We ran PBE+U on Ca3YFeO6 (space group R-3c) and found that its ΔEf is -3.04 eV atom⁻¹.
When HgBe3S2Se2 (space group Pmm2) (-2% isotropic strain within the (010) plane) is calculated with PET-OMAD-S (machine-learned potential), the atomic volume is 17.4 A^3/atom.
When Hg4Sn2S5Te (space group P3m1) (at p = 2 GPa) is calculated with DFT-LDA, the atomic volume is 21.2 A^3/atom.
We ran GGA-PBE on Ta3Co2Ga6 (space group Pmmn) and found that its unit-cell parameter a is 5.176 Å, its cell parameter along the b axis is 8.362 Å and its c is 7.589 Å.
When ScTaInC (space group P3m1) (P3m1 atomic arrangement with 17% mixed pairs) is calculated with GGA-PBEsol, the N(E) within ~0.4 eV of EF is 0.377 states/eV per atom and the relative energy E_rel (reference: P-6m2 ordering) is 42.27 meV/atom.
We ran r²SCAN on In3Sb (space group Pmm2) and found that its N(E) within ~0.2 eV of EF is 0.462 states/eV per atom and its average Fermi velocity is 8.878 10⁵ m/s.
When NbP (space group I4_1md) is calculated with GGA-PBEsol, the unit-cell parameter a is 3.319 Å, the c is 11.28 Å, the density ρ is 6.618 g/cm³, the mean nearest-neighbour distance is 2.518 Å, the shortest center-to-vertex distance in the Nb coordination polyhedron is 2.518 Å and the maximum first-shell Nb–neighbour separation r_max is 2.524 Å. When it is measured, a = 3.34, c = 11.408 Å (β) and the density is 6.5 g/cm³ (tetragonal, 298 K).
When SrCaTiSnO6 (space group Pmmm) (at p = 2.5 GPa) is calculated with r²SCAN, the unit-cell parameter a is 3.959 Å, the cell parameter along the b axis is 5.587 Å, the c is 5.573 Å, the density ρ is 5.258 g/cm³, the mean nearest-neighbour distance is 2.114 Å and the average Ca-site bond length (12 nearest neighbors) is 2.785 Å.
We ran GGA-PBEsol on Ba2MnFeO6 (space group P4/mmm) (-2.4% [100] uniaxial strain) and found that its c is 7.874 Å, its density ρ is 6.790 g/cm³, its mean nearest-neighbour distance is 2.095 Å, its shortest center-to-vertex distance in the O coordination polyhedron is 1.903 Å, its maximum first-shell O–neighbour separation r_max is 1.969 Å and its avg. transverse strain εT is 0.803 %.
We ran GGA-PBEsol on KNbO3 (space group P4mm) (-1% [100] uniaxial strain) and found that its E_strained − E_unstrained is 1.453 meV/atom and its uniaxial tensile stress (negative in compression) is -3.326 GPa.
When CaMg2As2 (space group P-3m1) (-0.8% isotropic strain within the (0001) plane) is calculated with GGA-PBEsol, the E_strained − E_unstrained is 1.218 meV/atom and the average in-plane stress (tensile positive) is -1.044 GPa.
We ran GGA-PBE on Ru7Fe5B3 (space group P2/m) and found that its total magnetic moment per atom is 0.00 μ_B/atom.
When Li2CaSi (space group P4/mmm) (P4/mmm order with 67% unlike pairs) is calculated with GGA-PBEsol, the N(E) within ~0.4 eV of EF is 0.715 states/eV per atom.
We ran GGA-PBEsol on Bi2O2Se (space group I4/mmm) (-2.4% uniaxial strain along [001], other dimensions held) (remark: without LO-TO splitting) and found that its highest optical phonon frequency at Γ is 439 cm^-1.
We ran DFT-LDA on Sn (space group Pm-3m) and found that its atomic volume is 27.5 A^3/atom. As measured, Sn (I41/amd) has a volume of 27.06 Å³/atom (298 K, diffraction).
We ran GGA-PBE on PbSnTe2 (space group R-3m) and found that its atomic volume is 34.1 A^3/atom.